Formula & Symmetry & Theory & Result & experiment \\
\hline
MnCr$_{3}$Te$_{8}$ & R$\bar{3}$m & r²SCAN+rVV10 & principal component of the electric field gradient at the manganese site -0.64 ×10²¹ V/m²; η of the EFG at Mn 0.01; magnitude of C$_{Q}$(Mn) 5.11 MHz; highest-frequency Mn NQR line 1.53 MHz; principal component of the electric field gradient at the chromium site -0.57 ×10²¹ V/m²; η of the EFG at Cr 0.07 & - \\
Cs2PuCl4 & I4/mmm & r²SCAN+U & Pu atomic magnetic moment μ(Pu) 5.42 Bohr magnetons & - \\
CaMgCuGa & C2/m & r2SCAN & principal component of the electric field gradient at the gallium site 3.56 ×10²¹ V/m²; η of the EFG at Ga 0.15; magnitude of C$_{Q}$(Ga) 14.7 MHz; highest-frequency Ga NQR line 7.40 MHz & - \\
Cu$_{3}$AsTe$_{4}$ & Pmn2$_{1}$ & r²SCAN+rVV10 & principal component of the electric field gradient at the arsenic site -0.59 ×10²¹ V/m²; η of the EFG at As 0.71; magnitude of C$_{Q}$(As) 4.44 MHz; highest-frequency As NQR line 2.40 MHz & - \\
GdVO4 & P4/nbm & r2SCAN & minimum V–O interatomic distance 1.73 Å; minimum Gd–O interatomic distance 2.41 Å & - \\
Hf3IrAl3Ge2 & P-62m & r2SCAN & unscreened Drude plasma energy 3.36 eV; lowest principal unscreened plasma frequency 2.42 eV; lowest plasmon energy ħω_pl 18.52 eV; solar-weighted absorptance of an optically thick sample 47 %; visible transmittance T$_{vis}$ at a film thickness of 10 nm 19 %; width of the energy range where the principal components of Re ε differ in sign 0.00 eV & - \\
Y$_{4}$Se$_{3}$S & Pm$\bar{3}$m & r2SCAN & bulk modulus B$_{0}$ 88 GPa & - \\
Na$_{2}$(SH)Br & P2$_{1}$/m & r2SCAN & magnitude of C$_{Q}$(S) 32.0 MHz; highest-frequency S NQR line 16.0 MHz; principal component of the electric field gradient at the bromine site -1.92 ×10²¹ V/m²; η of the EFG at Br 0.38; magnitude of C$_{Q}$(Br) 14.3 MHz; highest-frequency Br NQR line 7.33 MHz & - \\
HgWO3F2 & P21/m & r2SCAN & conduction-band effective mass at 6° from the a axis 0.94 m₀; effective electron mass in the b direction 1.7 m₀; electron effective mass at 6° from the normal to the ab plane 2.1 m₀ & - \\
CuMnTe$_{2}$ & P$\bar{4}$m2 & r²SCAN+rVV10 & width of the energy range where the principal components of Re ε differ in sign 0.00 eV; ⟨ε$_{2}$^inter⟩ (800–2500 nm) 5.9 & - \\
Cu6GaSi & Pmm2 & r2SCAN & CIELAB lightness L* 75; a* coordinate in CIELAB color space 26; CIE b* 3; C* (CIELAB color) 26 & - \\
C4H14Cl2N2O & C2/c & r²SCAN+rVV10 & average volume per atom 8.6 Å³ per atom & volume 9.08 Å³/atom (297 K, diffraction) \\
Nb$_{14}$RhGa & Cmmm & r2SCAN & reflectivity for light of wavelength 450 nm 55 %; reflectivity for light of wavelength 550 nm 62 %; reflectivity for light of wavelength 633 nm 65 %; reflectivity for light of wavelength 650 nm 66 % & - \\
Au$_{2}$SiBi & R$\bar{3}$m & r2SCAN & Au 5d orbital occupancy per atom 9.6; occupied Au 5d band center relative to the Fermi level -5.21 eV; Si 3p orbital occupancy per atom 2.9; occupied Si 3p band center relative to the Fermi level -4.09 eV; Bi 6s orbital occupancy per atom 1.9; occupied Bi 6s band center relative to the Fermi level -11.03 eV & - \\
TaNb$_{4}$Ni$_{4}$P$_{4}$ & I4/m & r2SCAN & magnitude of C$_{Q}$(Nb) 30.5 MHz; highest-frequency Nb NQR line 5.03 MHz; principal component of the electric field gradient at the nickel site -2.59 ×10²¹ V/m²; η of the EFG at Ni 0.45; magnitude of C$_{Q}$(Ni) 10.1 MHz; highest-frequency Ni NQR line 5.24 MHz & - \\
Ni$_{3}$Cr$_{2}$V(PO$_{4}$)$_{6}$ & R3 & r²SCAN+U & principal component of the electric field gradient at the vanadium site 0.83 ×10²¹ V/m²; η of the EFG at V 0.00; magnitude of C$_{Q}$(V) 1.04 MHz; highest-frequency V NQR line 0.222 MHz & - \\
Hf$_{5}$TaSi$_{4}$ & P4/m & r2SCAN & Hf 5d orbital occupancy per atom 3.2; occupied Hf 5d band center relative to the Fermi level -2.18 eV; Ta 5d orbital occupancy per atom 4.1; occupied Ta 5d band center relative to the Fermi level -1.76 eV; Si 3p orbital occupancy per atom 2.9; occupied Si 3p band center relative to the Fermi level -3.42 eV & - \\
Pd8In2Al & Immm & r2SCAN & ħω_p 4.88 eV; root-mean-square Fermi velocity 7.14 ×10⁵ m/s; ρ$_{0}$ × λ 15.7 ×10⁻¹⁶ Ω m²; ħω_p,min 4.32 eV; max. plasma freq. 5.35 eV; ρλ product along the best axis 13.7 ×10⁻¹⁶ Ω m² & - \\
PbZrF$_{6}$ & Cmme & r2SCAN & avg. Bader charge (Pb) 1.68 e; avg. Bader charge (Zr) 2.90 e; avg. Bader charge (F) -0.76 e & - \\
C$_{15}$H$_{11}$N$_{3}$O$_{3}$ & Cc & r²SCAN+rVV10 shifted to the HSE06 gap & theoretical absorption threshold measured from the band-gap energy 0.01 eV; absorption threshold for vertical transitions at α = 10 μm⁻¹ 2.76 eV; direct contribution to the absorption coefficient at 589 nm 0.00 per μm; ideal solar cell efficiency for a 0.5 μm thick absorber with direct absorption only 7.7 % & - \\
MgVF$_{6}$ & C2 & r²SCAN+U & electron m* (∥ c) 6.3 m₀; electron effective mass along the a axis 47 m₀ & - \\
elpasolite Cs$_{2}$KAlF$_{6}$ & - & r2SCAN & principal component of the electric field gradient at the cesium site 0.00 ×10²¹ V/m²; principal component of the electric field gradient at the potassium site 0.00 ×10²¹ V/m²; principal component of the electric field gradient at the aluminum site 0.00 ×10²¹ V/m²; principal component of the electric field gradient at the fluorine site 6.03 ×10²¹ V/m²; η of the EFG at F 0.00 & - \\
TlMnCl$_{3}$ & Pnma & r²SCAN+U & average electron effective mass 1.00 m₀ & - \\
La$_{3}$BiPO & P2$_{1}$/m & r²SCAN+rVV10 & La 5d partial density of states at the Fermi level per eV per La atom 0.65; La 4f partial density of states at the Fermi level per eV per La atom 0.060; Bi 6s partial density of states at the Fermi level per eV per Bi atom 0.003; Bi 6p partial density of states at the Fermi level per eV per Bi atom 0.099; P 3p partial density of states at the Fermi level per eV per P atom 0.046; O 2p partial density of states at the Fermi level per eV per O atom 0.043 & - \\
FePd$_{6}$In & P4/mmm & r2SCAN & optical dielectric constant (real part, 633 nm) -10; ε″(633 nm) 26 & - \\
Ca3Sn2N2 & I4/mmm & r2SCAN & Ca 3d partial density of states at the Fermi level per eV per Ca atom 0.20; Sn 5s partial density of states at the Fermi level per eV per Sn atom 0.033; Sn 5p partial density of states at the Fermi level per eV per Sn atom 0.35; N 2p partial density of states at the Fermi level per eV per N atom 0.23 & - \\
AgAsO$_{2}$ & C2 & r2SCAN & energy spacing of the two uppermost valence bands 0.52 eV & - \\
Pd5AuIn4 & P4/mmm & r2SCAN & theoretical band-gap energy 0.00 eV & - \\
LaThTaN$_{4}$ & I4mm & r2SCAN & average volume per atom 14.7 Å³ per atom & - \\
PbI$_{2}$ & P6$_{3}$mc & r²SCAN+rVV10 & energy spacing of the two uppermost valence bands 0.00 eV & - \\
Co$_{5}$Rh & Amm2 & r2SCAN & Rh atomic magnetic moment μ(Rh) 0.81 Bohr magnetons & - \\
Ca2Rh3ZnAs4 & P-4m2 & r2SCAN & magnitude of C$_{Q}$(Zn) 0.822 MHz; highest-frequency Zn NQR line 0.247 MHz & - \\